Computed values

[MEAM (force field)] titanium nitride, ε_[001] = -0.8%, uniaxial: mean atomic volume = 9 Å³ per atom; vs measured: unstrained TiN (Fm-3m): volume 9.51 Å³/atom (diffraction)
[rev-vdW-DF2] Cu₆SnSb (Pmm2, No. 25): mean atomic volume = 15 Å³ per atom